We ran PBEsol on Ta₃W₄Mo (#25) and found that its Debye temperature from elastic wave velocities is 302.8 K. We ran PBEsol on Zr₂S₂SeTe (#156) and found that its near-Fermi-level density of states (DOS, window half-width ≈ 0.2 eV) is 0.254 states/eV per atom. We ran optB88-vdW+U+SOC on Nd₂AuZnSi₂ (#187) and found that its net spin moment is 1.12 μB/atom. We ran LAK on SrAuZn2Sn (I4mm) and found that its near-Fermi-level density of states (DOS, window half-width ≈ 0.2 eV) is 0.328 states/eV per atom. We ran r2SCAN on MgCdZn₂S₄ (#8) (biaxial ε_∥ = +0.8%, (001) plane) and found that its lattice constant a is 13.16 angstrom, its b lattice parameter is 3.960 angstrom, its c-axis lattice parameter is 6.815 angstrom, its ρ_calc is 3.762 g/cm^3, its mean nearest-neighbour distance is 2.379 angstrom and its minimum first-shell distance around Cd is 2.523 angstrom. We ran HSE06 on ZnSnBi₂ (#122) (+0.75% [001] uniaxial strain) and found that its near-Fermi-level density of states (DOS, window half-width ≈ 0.2 eV) is 0.024 states/eV per atom, its strain energy is 0.235 meV/atom and its applied uniaxial stress (σ > 0 for tension) is 0.286 GPa. We ran PBEsol+D3(BJ) on Li₈SF₆ (#148) and found that its theoretical energy gap is 4.85 eV. We ran PET-OMAD-S (machine-learned potential) on Y2C electride (R-3m) (-1.6% biaxial strain in the (0001) plane) and found that its strain energy is 5.484 meV/atom and its mean in-plane normal stress in the tension-positive convention is -2.416 GPa. We ran SevenNet-0+D3(BJ) (machine-learned potential) on baddeleyite-type TaNO and found that its atomic volume is 10.7 A^3/atom. In experiments on it, the volume is 10.76 Å³/atom (diffraction). When Co₂Sn₃Pb (#42) is calculated with r²SCAN+SOC, the theoretical energy gap is 0.00 eV. We ran HSE06 on Rb₄AlGa₃Si₂Ge₂ (#44) and found that its theoretical energy gap is 0.54 eV. When Li2MgZnN2 (R3m) is calculated with BEEF-vdW, the atomic volume is 10.3 A^3/atom. We ran PBEsol on LaYW₂N₆ (#38) and found that its relative permittivity ε_r (electronic contribution, averaged over directions) is 8.547 and its directionally averaged long-wavelength refractive index is 2.924. When ferroelectric LiTaO3 (R3c) (+3% uniaxial strain along [0001], other dimensions held) is calculated with PET-OMat-S (machine-learned potential) (remark: without LO-TO splitting), the highest-frequency Γ mode without LO–TO splitting is 868 cm-1. When NbW₃Mo₆ (#38) is calculated with PBEsol (remark: doubtful: it relaxed to a cell whose proportions differ from the given one's by over 8%), the theoretical energy gap is 0.00 eV. When ScLiSTe (#166) is calculated with r2SCAN, the atomic volume is 22.5 A^3/atom. We ran r2SCAN on RbNaSe (#129) and found that its direction-averaged hole mass m_h (harmonic mean) is 1.252 m0. When Ga₄NP₂Bi (#25) is calculated with r2SCAN, the atomic volume is 20.2 A^3/atom. We ran r²SCAN+SOC on Pb₄CdS₃Se₂ (#107) and found that its formation enthalpy is -0.57 eV per atom. We ran PET-MAD-S 1.6+D3(BJ) (machine-learned potential) on SrCu₂Te₂ (#139) (-1.2% [100] uniaxial strain) (remark: without LO-TO splitting) and found that its highest-frequency Γ mode without LO–TO splitting is 153 cm-1. We ran HSE06 on Ba₃SrNb₂O₉ (#164) and found that its lowest optical phonon frequency at Γ (imaginary shown as negative) is -86.60 cm-1. When Li2HfN2 (P-3m1) is calculated with QSGW, the theoretical minimum direct band gap is 4.487 eV. We ran PET-OMat-S (machine-learned potential) on InGaY₄N₆ (#8) and found that its atomic volume is 16.1 A^3/atom. We ran HSE06 on Cs₂LiAuF₆ (#139) (shear strain of +4.5% between the [110] and [001] directions) and found that its theoretical energy gap is 3.73 eV. When Hg₂SnSiAs₄ (#82) ((001) in-plane biaxial strain of +2%, no out-of-plane cell relaxation) is calculated with r²SCAN+rVV10, the strain energy is 8.606 meV/atom and the mean in-plane normal stress in the tension-positive convention is 2.538 GPa. When RbLiCd₃O₄ (#8) is calculated with GW (G₀W₀@HSE06), the theoretical energy gap is 2.34 eV. We ran r2SCAN on ordered InP₀.₇₅As₀.₂₅ (#215) and found that its ρ_calc is 4.931 g/cm^3, its mean nearest-neighbour distance is 2.572 angstrom, its lattice constant a is 5.955 angstrom and its ⟨d⟩ from the As site to its 4 NNs is 2.619 angstrom. When PbCdSn₂Te₄ (#10) is calculated with PBEsol, the lowest optical phonon frequency at Γ (imaginary shown as negative) is 26.19 cm-1. We ran PBEsol+DMFT on NbW₃Se₇Te (#156) and found that its largest persistent d-electron local moment in the paramagnet is 0.221 μB, its largest instantaneous d-shell magnetic moment is 1.711 μB and its quasiparticle mass renormalisation is 1.129. When Ca₅Mg (#123) is calculated with PBEsol, the lowest optical phonon frequency at Γ (imaginary shown as negative) is 73.88 cm-1, the phonon-limited basal-plane resistivity at 300 K is 16.09 μΩ cm, the c-axis electron-phonon resistivity at 300 K is 16.44 μΩ cm, the electron-phonon coupling strength λ is 0.202 and the 300 K electron mean free path is 10.23 nm. We ran LDA on B₂NP (#31) (remark: doubtful: it includes the strain energy of another functional's geometry) and found that its formation enthalpy is -0.49 eV per atom. When In3GaP3As (Amm2) is calculated with GAM, the formation enthalpy is -0.14 eV per atom.